DFT results

| Crystal | Symmetry | System | Method | Remark | Magnetization M [μ_B/atom] | observed |
|---|---|---|---|---|---|---|
| Re4S3Se3Te2 | P3m1 | - | rev-vdW-DF2 | - | 0.0 | - |
| Pb2FeNbO6 | Fm-3m | spins alternating (111) planes | GGA-PBE | - | 0.0 | - |
| IrCo3 | P-6m2 | -2% biaxial strain in the (0001) plane | WC | - | 1.2 | - |
| RbVF3 | P63/mmc | - | LDA | - | 0.6 | - |
| Na2CoPb2 | I41/amd | - | GGA-PBE | - | 0.0 | - |
| Fe2BiTiO6 | R3, rhombohedral | - | WC | - | 0.0 | - |
| MnPO$_{3}$ | C2/m, #12 | - | r²SCAN0 | - | 0.0 | - |
| CrPb | P6$_{3}$/mmc, #194 | same cell size and shape as CrSb | r²SCAN | - | 1.6 | - |
| Mn$_{2}$AuAl | Pmmm, #47 | (001)-plane biaxial strain: -1.5% | GGA-PBEsol | - | 1.5 | - |
| Ba$_{3}$NiP$_{2}$O | P4/mmm, #123 | - | GGA-PBE | - | 0.1 | - |
| ReWS$_{3}$Se | P3m1, #156 | - | PBE+D3(BJ) | - | 0.1 | - |
| LiCoInF$_{6}$ | P321, #150 | - | PBE+U | - | 0.3 | - |
| K3VSi2O7 | Cmcm | - | PBE+U | - | 0.2 | - |
| MnNi | Amm2, #38 | +3% strain applied along the [010] axis | r²SCAN | - | 0.0 | - |
| Cs2Mn2Sb2O7 | Imm2 | - | r²SCAN | - | 0.6 | - |
| Mg$_{2}$FeO$_{6}$ | - | isolated sheet | GGA-PBE | doubtful: the run may have ended in a false, metastable or unconverged electronic or spin state | 0.3 | - |
| half-Heusler MnPtSb | - | - | r²SCAN | - | 1.4 | saturation moment per atom 1.32 μB (ground state) |
| AgAlMn$_{2}$O$_{6}$ | P4/mmm, #123 | - | GGA-PBEsol | - | 0.6 | - |
| Na$_{2}$Mn$_{3}$Ge$_{5}$O$_{14}$ | P$\bar{1}$, #2 | - | PBE+U | - | 0.2 | - |
| LaCrGe$_{3}$ | P6$_{3}$/mmc, #194 | - | GGA-PBEsol | - | 0.3 | saturation moment per atom 0.25 μB (hexagonal) |
| MnIr$_{2}$NiAl$_{4}$ | Cmmm, #65 | - | GGA-PBE | - | 0.1 | - |
| Ru$_{5}$Cu$_{3}$ | Im$\bar{3}$m, #229 | - | GGA-PBE | - | 0.4 | - |
| LiLaVAs$_{2}$ | Pmmm, #47 | (100) plane strained biaxially by +3.6%, remaining dimensions unchanged | GGA-PBEsol | - | 0.4 | - |
| La$_{2}$FeCoO$_{6}$ | P$\bar{1}$, #2 | +3% strain applied along the [100] axis | mBJ | - | 0.5 | - |